r2SCAN+rVV10 gives Rb3HgCl5 (Fm-3m) a net magnetic moment of 0.0 μB/atom.

When SrCeO3 (Pnma) is measured, the density is 5.81 g/cm³ (orthorhombic perovskite, 298 K, theoretical density from lattice parameters, X-ray diffraction). r2SCAN meta-GGA gives SrCeO3 (Pnma) a density of 5.74 g/cm³, an energy above competing phases of 21 meV/atom and a cohesive energy of 6.29 eV/atom.

GGA-PBE gives RbIrTe2 (R-3m) a density of 7.34 g/cm³, an energy above competing phases of 43 meV/atom and a cohesive energy of 3.73 eV/atom.

GGA-PBE predicts that AsCaPtSr (P4/nmm) has a volume of 24 Å³/atom.

r2SCAN+rVV10 gives Cs₃I₃O₇ (P1) a density of 5.05 g/cm³ and a cohesive energy of 3.12 eV/atom.

r2SCAN+U gives FeGaIn₂O₆ (P6̄m2) a formation energy of -1.9 eV/atom.

a Pourbaix diagram (r2SCAN+D4, with tabulated energies of ions and oxides) predicts that stibnite (antimony(III) sulfide) has a largest share of its atoms other than O and H that dissolve or leave as gas at pH 1 from −0.7 to 0.7 V of 100 %, a volume of the solids with oxygen that it turns into where it is least stable at pH 1 from −0.7 to 0.7 V, over its own of 0.6 and a largest driving force to decompose in water at pH 1 from −0.7 to 0.7 V of 2.12 eV per atom.

HSE06 hybrid DFT gives AsGaO₃ (P2₁) a calculated band gap of 4.9 eV.

HSE06 hybrid DFT predicts that I₃Ra₅SbSn (Cm) has a calculated least direct gap of 0.47 eV.

r2SCAN meta-GGA predicts that MgNb₆Zr₃ (P4mm) has a formation energy of 0.0 eV/atom.

r2SCAN+rVV10 gives NaMn4AsTe3 (P4mm) a largest atomic moment of 4.03 μB, a magnetisation of 0.00 T and a lead of parallel spins over the best other order of -361 meV per magnetic atom.

r2SCAN meta-GGA predicts that Li₃O₄Os (C2/c) has a volume of 9 Å³/atom.

r2SCAN meta-GGA predicts that AgAl₃Te₅ (Cc) has a volume of 31 Å³/atom.

the RPA on formation and cohesion (on PBEsol's orbitals) gives calcium nitride fluoride (I4₁/amd) a formation energy by the RPA of -2.12 eV per atom and a cohesive energy by the RPA of 4.23 eV per atom.

r2SCAN meta-GGA gives rhenium(IV) fluoride (P2/c) a largest atomic moment of 1.28 μB, a magnetisation of 0.00 T and a lead of parallel spins over the best other order of -6 meV per magnetic atom.

HSE06 hybrid DFT predicts that Ba₂O₅PdTi (Pmm2) has a calculated band gap of 1.5 eV.

r2SCAN+rVV10 gives Li5CuSbAs (Pmma) a net magnetic moment of 0.0 μB/atom.

r2SCAN+rVV10 predicts that La₂Sb₄Sn (P4̄m2) has a net magnetic moment of 0.0 μB/atom.

HSE06 hybrid DFT gives O₃ThZn (Pnma) a calculated least direct gap of 5.08 eV.

r2SCAN+U gives KU2O6 (Fm-3m) a volume of 17 Å³/atom.

HSEsol gives thallium calcium bromide (Pnma) a calculated band gap of 4.7 eV.

r2SCAN meta-GGA gives potassium hexafluororhodate(IV) (P3̄m1) a density of 3.76 g/cm³, an energy above competing phases of -81 meV/atom and a cohesive energy of 3.84 eV/atom.

r2SCAN meta-GGA predicts that Ba₂InO₆Os (Fm3̄m) has a formation energy of -2.2 eV/atom.

r2SCAN meta-GGA predicts that Co₂Ga₅Ge (Pnnm) has a net magnetic moment of 0.0 μB/atom.